* Sc4NS3 (Cmmm): TM volume per atom 16.0 Å³/atom
* Nb5Cu (Cmmm): vdW-DF-cx volume per atom 16.7 Å³/atom
* CaPr2S3 (P-3m1): r2SCAN meta-GGA volume per atom 24.4 Å³/atom
* Mg2Zn3CdS2Se4 (P1), -3% (100) biaxial strain: PET-OMat-S (machine-learned potential) volume per atom 23.5 Å³/atom
* AuCuGa2Se4 (I-42m): HISS volume per atom 22.9 Å³/atom
* ScSnIO6 (P312), +2.4% biaxial strain in the (0001) plane: DFT (PBEsol) volume per atom 14.4 Å³/atom
* ZnIn4P4Se (R3m): DFT (PBEsol) volume per atom 24.9 Å³/atom
* Hg4Zn2S3Se3 (P3m1), -0.75% (0001) biaxial strain: HSE06 hybrid DFT volume per atom 25.3 Å³/atom
* zinc-blende Si0.5Ge0.5 (F-43m), [001] axis strained uniaxially by +1.2%: MS2 volume per atom 21.5 Å³/atom
* CsCaCl3 (P4/mbm): DFT (PBEsol) volume per atom 30.6 Å³/atom
* CaAg2Se2 (P-3m1): DFT (PBEsol) volume per atom 22.2 Å³/atom
* V2AuCu (P4mm): PET-MAD-S 1.6 (machine-learned potential) volume per atom 13.9 Å³/atom
* tin(IV) selenide (P-4m2): HSE06+D3(BJ) volume per atom 28.6 Å³/atom; vs measured: SnSe2 (P-3m1): volume = 25.64 Å³/atom (diffraction)
* Al3InAs4 (P-43m), at 6 GPa: r2SCAN meta-GGA volume per atom 22.5 Å³/atom
* CCoTS (I-42m): PET-OMat-S (machine-learned potential) (remark: not the ground state) volume per atom 19.8 Å³/atom; vs measured: volume = 19.63 Å³/atom (diffraction)
* antifluorite dicalcium stannide: DFT-LDA volume per atom 33.3 Å³/atom
* zirconium(IV) telluride (R-3m): DFT-LDA volume per atom 29.2 Å³/atom
* YNi2Si2 (I4/mmm): DFT (PBEsol) volume per atom 14.5 Å³/atom; vs measured: volume = 14.97 Å³/atom (diffraction)
* VW (Pm-3m): HISS volume per atom 14.2 Å³/atom
* ScHf5 (P-62m): LAK volume per atom 23.6 Å³/atom
* barium aluminum tantalate (Fm-3m): DFT-LDA volume per atom 12.2 Å³/atom
* Cd4S2SeTe (I-42m): vdW-DF-C09 volume per atom 28.1 Å³/atom
* BeZnGe2Sb3P (P1): r2SCAN meta-GGA volume per atom 24.6 Å³/atom
* Sb2SSeTe (P2_1/m): rVV10 volume per atom 29.9 Å³/atom